| formula | symmetry | system | functional | remark | result | experiment |
|---|---|---|---|---|---|---|
| TiNb3C4 | Pm-3m | lattice fixed to that of Nb3CrC4 | DFT (r2SCAN) | - | lowest zone-center optical phonon frequency (negative if imaginary) 220.0 cm⁻¹ | - |
| Zn2Cd2SeTe3 | Amm2 | - | hybrid DFT (HSE06) | - | maximum zone-centre vibrational frequency of the computational cell 180.3 cm⁻¹ | - |
| GaAl3P3Sb | Cm | - | MS-B86bl | - | volume 22.9 Å3/atom | - |
| Pd7Zn | Fm-3m | - | PET-OMAD-S (machine-learned potential) | - | lowest zone-center optical phonon frequency (negative if imaginary) 84.55 cm⁻¹ | - |
| C2H6Zn | P2_1/c | pressure: 2 GPa | rVV10 | - | lowest zone-center optical phonon frequency (negative if imaginary) 66.98 cm⁻¹ | - |
| Ag2InGaTe4 | I-42m | - | DFT-PBEsol | - | second-order elastic constant C44 21.55 GPa; VRH Poisson's ratio 0.352; polycrystalline P-wave velocity 3.345 km/s; polycrystalline transverse sound velocity 1.598 km/s; θ_D from the mean sound velocity 169.6 K | - |
| CuAl2-type In2Cu | I4/mcm | +4.5% shear strain between [001] and [100] | DFT (LDA) | - | lowest zone-center optical phonon frequency (negative if imaginary) 72.76 cm⁻¹ | - |
| TeOBr2 | Pca21 | - | DD-r²SCANH+SOC | - | calculated band gap 2.99 eV | - |
| WZnAl2 | I-4m2 | -1% biaxial strain parallel to (001) | DFT (r2SCAN) | - | a-axis lattice constant 3.666 Å; c 8.496 Å; theoretical density 8.819 g cm⁻³; mean nearest-neighbor separation 2.592 Å; shortest bond length from W to its first coordination sphere 2.592 Å; maximum distance from W to its first-shell neighbors 2.806 Å | - |
| Sc2ZrAl6 | P6/mmm | - | DFT-PBEsol | - | lowest zone-center optical phonon frequency (negative if imaginary) 140.3 cm⁻¹; phonon-limited in-plane resistivity ρ_ab at room temperature 31.59 μΩ-cm; ρ_ph(300 K) along c 7.656 μΩ-cm; e-ph coupling constant 0.215; electronic mean free path ℓ at room temperature 11.23 nm | - |
| Sr2ZnO2I2 | C2/m | - | DFT-PBEsol | - | θ_D from the mean sound velocity 209.5 K | - |
| LaLuCu2O2Se2 | P4mm | +2% (100) biaxial strain, out-of-plane dimension fixed | DFT-PBEsol | without LO-TO splitting | highest-frequency Γ mode without LO–TO splitting 477 cm⁻¹ | - |
| BeCd2ZnTe4 | I-4 | - | MS-B86bl | - | electron effective mass m* 0.11 m₀ | - |
| AgSn5 | Cmmm | - | DFT-PBEsol | without LO-TO splitting | highest-frequency Γ mode without LO–TO splitting 109 cm⁻¹ | - |
| TaRhPt | P6_3/mmc | - | DFT (LDA) | - | density of states within about 0.2 eV of the Fermi energy 0.648 states/eV per atom | - |
| Cs2HgTe | Fm-3m | - | DSH | - | calculated band gap 2.78 eV | - |
| ScAlN2 | P3m1 | at 5 GPa | TASK | - | calculated direct band gap 4.251 eV | - |
| SnSiGe2 | P3m1 | at 4.5 GPa | PET-MAD-S 1.6 (machine-learned potential) | - | volume 23.5 Å3/atom | - |
| Rb2LiIrBr6 | P-3m1 | - | TM | - | electron effective mass m* 0.91 m₀ | - |
| FeRhPt4 | Amm2 | - | DFT-PBEsol | - | volume 14.4 Å3/atom | - |
| VIr2Zn | P4/mmm | at 2 GPa | DFT-PBEsol | without LO-TO splitting | highest-frequency Γ mode without LO–TO splitting 297 cm⁻¹ | - |
| SeOF2 | P2_1/m | pressure: 1 GPa | HSE06+D3 | - | volume 15.6 Å3/atom | SeOF2 (Pca21) at ambient pressure: volume 16.44 Å³/atom (diffraction) |
| Cu2Al3 | P-3m1 | - | DFT (r2SCAN) | - | volume 14.5 Å3/atom | - |
| La3SnN | Imm2 | - | DFT-PBEsol | - | volume 27.4 Å3/atom | - |
| Sr3PtO4 | I4/mmm | - | DFT (LDA) | - | calculated band gap 1.84 eV | - |
| NbTiC | P4/nmm | - | DFT-PBEsol | - | bulk modulus 205 GPa | - |
| Ta4NiPd5 | Cmmm | - | DFT (r2SCAN) | - | lowest zone-center optical phonon frequency (negative if imaginary) 76.06 cm⁻¹ | - |
| BaSr3AsBiO | I4mm | - | hybrid DFT (HSE06) | - | volume 31.0 Å3/atom | - |
| Sr2Zn2In2Cd3Ga | C2 | - | DFT-PBEsol | - | density of states within about 0.4 eV of the Fermi energy 0.423 states/eV per atom; maximum zone-centre vibrational frequency of the computational cell 195.2 cm⁻¹; mixing enthalpy with respect to Imm2 SrZnInGa2 and Imm2 SrZnInCd2 8.533 meV/atom | - |
| CoCu | P6_3/mmc | - | DFT (r2SCAN) | - | magnetic moment 0.90 μB/atom | - |
| Ga5Al3Sb8 | R3m | - | PET-OMAD-S (machine-learned potential) | - | enthalpy of formation -0.12 eV atom⁻¹ | - |
| Mg5Y | Cmmm | +2.4% shear deformation between [001] and [100] | revTPSS | - | density of states within about 0.2 eV of the Fermi energy 0.588 states/eV per atom; E(ε) − E(0) 1.461 meV/atom; shear stress τ 0.817 GPa | - |